Simulation summary

zinc-blende ZnPo was studied in r2SCAN, where its ΔHf equals -0.32 eV/atom.
Within r2SCAN+rVV10, neutral Va_In in monoclinic HgIn4Te2Se (space group P2/m) is found to have a change in total cell magnetization due to one vacancy of 0.00 Bohr magnetons.
Within r2SCANh, tetragonal CaZn7Ga16Ge8N32 (space group I-42m) is found to have a V/N of 11.4 Å³/atom.
orthorhombic ScPd6Ga (space group Cmmm) was studied in r2SCAN, where its bulk modulus B equals 163 GPa.
Within r2SCAN, wolframite nickel(II) tungstate is found to have a V/N of 10.6 Å³/atom. Experimentally, it has a volume of 10.65 Å³/atom (diffraction).
tetragonal PbMgCdO4 (space group P4122) was studied in r2SCAN, where its V/N equals 13.4 Å³/atom.
cubic gallium(III) nitride was studied in r2SCAN+rVV10, where its total magnetic moment per atom equals 0.00 μ_B/atom.
monoclinic La2C2F (space group C2/m) was studied in r2SCAN, where its computed band gap equals 0.00 eV.
Rh_Si in silicon-I was studied in the study of a defect (r2SCAN, against HSE06's band edges), where its defect formation enthalpy at mid-gap EF under the growth conditions most favourable to the defect equals 2.20 eV.
monoclinic Sr2FeTaO6 (space group P21/c) was studied in r2SCAN, where its total magnetic moment per atom equals 0.00 μ_B/atom.
Within r2SCAN, the (112) surface of GdNiO3 (space group Pnma) (slab: large) is found to have a DFT-r2SCAN H2O adsorption energy of -0.91 eV, a DFT-r2SCAN NH3 adsorption energy of -1.18 eV and an adsorption energy of H2O relative to that of NH3 at the r²SCAN level of 0.274 eV.
Within RPBE, the (11-20) surface of Fe3Co2Al3 (space group R3m) (remark: on (11−20), next to Al, Co and Fe) is found to have a RPBE energy of N2 fragments coadsorbed on neighboring sites of -0.58 eV.
Within an optimally tuned hybrid (PBE-based), petedunnite (CaZnSi2O6) (space group C2/c) is found to have a SR exact-exchange weight from optimal tuning of 34.1 % and a spread of the WF selected for tuning of 0.88 Å².
Within r2SCAN, the hexagonal ZrNb3N4 (10-10) surface (space group P-6m2) is found to have a surface energy of 2.52 J m⁻².
orthorhombic aluminium niobate (AlNbO4) (space group Pbcn) was studied in r2SCAN, where its elastic shear modulus equals 120 GPa and its Young's modulus E equals 310 GPa.
Within r2SCAN+rVV10, rhombohedral Hf3N (space group R-3c) is found to have a ΔHf of -1.07 eV/atom.
Within r2SCAN (on a learned potential's structures, which DFT didn't relax again where its forces were small, with any size correction from that potential's own relaxations), triclinic silver dimolybdate (ion: Ag, by: vacancy, directions: 1) (remark: here with no correction for the supercell's size) is found to have a migration energy for vacancy-mediated Ag diffusion along the most favorable pathway of 0.43 eV.
Within r2SCAN, the cubic ruthenium(VIII) oxide (210) surface is found to have a surface energy of 0.07 J m⁻².
the chalcopyrite silver aluminium telluride (110) surface was studied in r2SCAN+rVV10, where its surface energy equals 0.43 J m⁻².
cubic Ca2Pd6Sb (space group Fm-3m) was studied in r2SCAN, where its mass density equals 7.90 g/cm3, its E_compound − E_competing phases equals 42 meV/atom, its atomization energy per atom equals 4.11 eV/atom and its electronic density of states at the Fermi level N(EF) equals 0.50 per eV per atom.
tetragonal Ta4NiGa (space group I422) was studied in r2SCAN, where its elastic shear modulus equals 89 GPa and its Young's modulus E equals 235 GPa.
Within r2SCAN+rVV10, orthorhombic Tl2BiTe3 (space group Immm) is found to have a bulk modulus B of 37 GPa.
BeP2 (space group C2/c) was studied in r2SCAN+rVV10, where its particle elongation (Gibbs–Wulff construction) equals 1.01, its flatness of the Wulff polyhedron equals 1.13, its dominant facet family's share of the equilibrium crystal shape (ECS) area equals 42 %, its average surface energy of the equilibrium crystal shape equals 1.14 J m⁻², its E_f of a 5 nm nanoparticle equals -0.253 eV/atom and its particle sphericity from the Wulff construction equals 0.91.
Neutral Va_Se in hexagonal InGaTeSe (space group P-6m2) was studied in r2SCAN, where its change in total cell magnetization due to one vacancy equals 0.00 Bohr magnetons.
Within r2SCAN+rVV10, tetragonal Ba10Bi4O3 (space group I4/mmm) is found to have a V/N of 33.8 Å³/atom.
Within r2SCAN, the trigonal Fe8Ga7BTe8O48 (10-10) surface (space group P3) is found to have a surface energy of 1.00 J m⁻².
Within r2SCAN, cubic VMn (space group Pm-3m) (no spin) is found to have a V/N of 11.6 Å³/atom. In the lab, VMn (Pm-3m) shows a volume of 12.19 Å³/atom (diffraction).
Within r2SCAN+rVV10, orthorhombic thallium(I) orthovanadate (Tl3VO4) (space group Imm2) is found to have a mass density of 8.01 g/cm3, an E_compound − E_competing phases of -32 meV/atom and an atomization energy per atom of 4.61 eV/atom.
tetragonal LuAg16Ga7B8Se32 (space group I-4) was studied in HSE06, where its ΔHf equals -0.40 eV/atom.
Within r2SCAN, monoclinic Ti16C5N3 (space group Cm) (remark: 65% if the elements aren't told apart) is found to have a dominant facet family's share of the equilibrium crystal shape (ECS) area of 22 %.
Within r2SCAN+rVV10, orthorhombic V5As3 (space group Pnma) is found to have a computed band gap of 0.00 eV.
Within r2SCAN, the orthorhombic Sc2ZnN (150) surface (space group Cmcm) is found to have an electron work function of 3.13 eV.